First-principles data

AlGa5P3As3 in Cm
functional: GFN1-xTB (tight binding)
polycrystalline longitudinal elastic wave velocity vl: 5.039 km/s
vt (polycrystal): 2.781 km/s
elastic Debye temperature θD: 325.1 K

Si4Ge3C in P-43m
functional: PBE
polycrystalline longitudinal elastic wave velocity vl: 6.803 km/s
vt (polycrystal): 4.078 km/s
elastic Debye temperature θD: 506.9 K

B1 AlN
functional: PET-OMAD-S (machine-learned potential)
polycrystalline longitudinal elastic wave velocity vl: 11.55 km/s
vt (polycrystal): 7.354 km/s
elastic Debye temperature θD: 1190 K
measured: AlN (P63mc): longitudinal speed of sound 10400 m/s (single crystal, thickness extensional mode), Debye temperature 967 K (from elastic constants, from the measured elastic constants of Gerlich); AlN (wurtzite, P63mc): transverse speed of sound 6333 m/s

ZnMgCd2Se4 in Pm
functional: PBEsol
polycrystalline longitudinal elastic wave velocity vl: 3.899 km/s
vt (polycrystal): 1.842 km/s
elastic Debye temperature θD: 207.9 K

spinel CdIn2O4 in Fd-3m
functional: PBE
polycrystalline longitudinal elastic wave velocity vl: 5.287 km/s
vt (polycrystal): 2.584 km/s
elastic Debye temperature θD: 354.3 K

GaAs
functional: LDA
polycrystalline longitudinal elastic wave velocity vl: 4.990 km/s
vt (polycrystal): 2.896 km/s
elastic Debye temperature θD: 341.0 K
measured: longitudinal speed of sound 5.24 km/s, transverse speed of sound 3.35 km/s (single crystal, 300 K, piezoelectrically active shear mode), Debye temperature 344 K (0 K)

galena (PbS)
functional: PET-OMat-S (machine-learned potential)
polycrystalline longitudinal elastic wave velocity vl: 3.385 km/s
vt (polycrystal): 1.896 km/s
elastic Debye temperature θD: 209.3 K
measured: longitudinal speed of sound 3450 m/s (300 K, ultrasonic pulse-echo), transverse speed of sound 1910 m/s (NaCl type), Debye temperature 225 K (cubic NaCl, calorimetric, three-dimensional Debye fit, 50 K to room temperature)

GeSn3Si2N8 in Pm
functional: PET-OMat-S (machine-learned potential)
polycrystalline longitudinal elastic wave velocity vl: 6.549 km/s
vt (polycrystal): 3.229 km/s
elastic Debye temperature θD: 447.2 K

Zn2NiCuS8 in P-1
functional: PBEsol
polycrystalline longitudinal elastic wave velocity vl: 6.042 km/s
vt (polycrystal): 3.242 km/s
elastic Debye temperature θD: 429.8 K

Al5GaP3As3 in Cm
functional: PET-MAD-S 1.6 (machine-learned potential)
polycrystalline longitudinal elastic wave velocity vl: 6.244 km/s
vt (polycrystal): 3.602 km/s
elastic Debye temperature θD: 427.1 K

Zn3Hg3Se3Te2S in P31m
functional: r2SCAN+D3(BJ)
polycrystalline longitudinal elastic wave velocity vl: 3.442 km/s
vt (polycrystal): 1.679 km/s
elastic Debye temperature θD: 187.8 K

SnGe3Si8 in C2
functional: PET-OMAD-S (machine-learned potential)
polycrystalline longitudinal elastic wave velocity vl: 6.128 km/s
vt (polycrystal): 3.486 km/s
elastic Debye temperature θD: 414.0 K

CdZn3SSeTe2 in Pmm2
functional: PBE
polycrystalline longitudinal elastic wave velocity vl: 3.865 km/s
vt (polycrystal): 2.048 km/s
elastic Debye temperature θD: 227.0 K

rocksalt PbSe
functional: optB88-vdW
polycrystalline longitudinal elastic wave velocity vl: 3.257 km/s
vt (polycrystal): 1.875 km/s
elastic Debye temperature θD: 197.3 K
measured: longitudinal speed of sound 3220 m/s (NaCl type), transverse speed of sound 1760 m/s, or 1.76 km/s (NaCl type), Debye temperature 138 K (200 K, calorimetric)

InGa2Al3P5N in Cm
functional: PET-MAD-S 1.6 (machine-learned potential)
polycrystalline longitudinal elastic wave velocity vl: 6.453 km/s
vt (polycrystal): 3.660 km/s
elastic Debye temperature θD: 451.5 K

Pt
functional: MACE-MPA-0 (machine-learned potential)
polycrystalline longitudinal elastic wave velocity vl: 3.913 km/s
vt (polycrystal): 1.544 km/s
elastic Debye temperature θD: 207.9 K
measured: longitudinal speed of sound 3.96 km/s (polycrystal, 293 K), transverse speed of sound 1.67 km/s (298 K), Debye temperature 240 K (compiled low-temperature limit)

Al3Ga3Sb2P4 in Cm
functional: PET-OMAD-S (machine-learned potential)
polycrystalline longitudinal elastic wave velocity vl: 5.456 km/s
vt (polycrystal): 3.075 km/s
elastic Debye temperature θD: 359.7 K

Mg3ZnCd2Te6 in P31m
functional: PBEsol
polycrystalline longitudinal elastic wave velocity vl: 3.466 km/s
vt (polycrystal): 1.668 km/s
elastic Debye temperature θD: 174.7 K

In3AlAsSb3 in R3m
functional: PET-OMat-S (machine-learned potential)
polycrystalline longitudinal elastic wave velocity vl: 3.737 km/s
vt (polycrystal): 2.068 km/s
elastic Debye temperature θD: 213.8 K

Ga2In2SbP3 in Cmm2
functional: PBE
polycrystalline longitudinal elastic wave velocity vl: 4.630 km/s
vt (polycrystal): 2.636 km/s
elastic Debye temperature θD: 295.2 K

GaInB6Sb8 in Amm2
functional: PET-OMat-S (machine-learned potential)
polycrystalline longitudinal elastic wave velocity vl: 4.812 km/s
vt (polycrystal): 2.804 km/s
elastic Debye temperature θD: 333.3 K

CsCl-type CsBr
functional: PBEsol
polycrystalline longitudinal elastic wave velocity vl: 2.478 km/s
vt (polycrystal): 1.432 km/s
elastic Debye temperature θD: 140.7 K
measured: longitudinal speed of sound 2.464 km/s (CsCl structure, polycrystal, derived from elastic constants and density, VRH average), transverse speed of sound 1.413 km/s (CsCl type, single crystal, 286 K, Hill average of single-crystal constants, ultrasonic pulse), Debye temperature 149.5 K (CsCl structure, from elastic constants, near 0 K)

InGa3SbP3 in R3m
functional: PBE
polycrystalline longitudinal elastic wave velocity vl: 4.897 km/s
vt (polycrystal): 2.835 km/s
elastic Debye temperature θD: 323.3 K

AlGa2As2Sb in Pmn21
functional: PBEsol
polycrystalline longitudinal elastic wave velocity vl: 4.782 km/s
vt (polycrystal): 2.761 km/s
elastic Debye temperature θD: 313.0 K

GaAlNaKTe4 in I222
functional: PBEsol
polycrystalline longitudinal elastic wave velocity vl: 2.934 km/s
vt (polycrystal): 1.674 km/s
elastic Debye temperature θD: 179.3 K

CsKNaAlH6 in F-43m
functional: PBEsol+D3(BJ)
polycrystalline longitudinal elastic wave velocity vl: 4.746 km/s
vt (polycrystal): 2.933 km/s
elastic Debye temperature θD: 405.7 K

Sc3In2Ga3BAl3N12 in P3
functional: PBEsol
polycrystalline longitudinal elastic wave velocity vl: 7.438 km/s
vt (polycrystal): 3.828 km/s
elastic Debye temperature θD: 560.0 K

AlAs
functional: MACE-MPA-0 (machine-learned potential)
polycrystalline longitudinal elastic wave velocity vl: 6.054 km/s
vt (polycrystal): 3.123 km/s
elastic Debye temperature θD: 364.1 K
measured: longitudinal speed of sound 5.7 km/s (approximate, derived from GaAs/AlAs superlattice line frequencies with elastic model, along growth axis, Raman folded acoustic phonons), Debye temperature 417 K (cubic, 300 K)

cuprite Cu2O
functional: r²SCAN
polycrystalline longitudinal elastic wave velocity vl: 4.697 km/s
vt (polycrystal): 1.089 km/s
elastic Debye temperature θD: 158.5 K
measured: longitudinal speed of sound 4.5 km/s (single crystal), Debye temperature 188 K

ZrHf3O8 in P1
functional: PBEsol
polycrystalline longitudinal elastic wave velocity vl: 6.232 km/s
vt (polycrystal): 3.435 km/s
elastic Debye temperature θD: 511.4 K

Ga9InAl2N12 in Cm
functional: GFN1-xTB (tight binding)
polycrystalline longitudinal elastic wave velocity vl: 5.571 km/s
vt (polycrystal): 3.093 km/s
elastic Debye temperature θD: 434.4 K

zinc-blende AlP in F-43m
functional: PBEsol
polycrystalline longitudinal elastic wave velocity vl: 7.939 km/s
vt (polycrystal): 4.416 km/s
elastic Debye temperature θD: 535.2 K
measured: Debye temperature 687 K (300 K)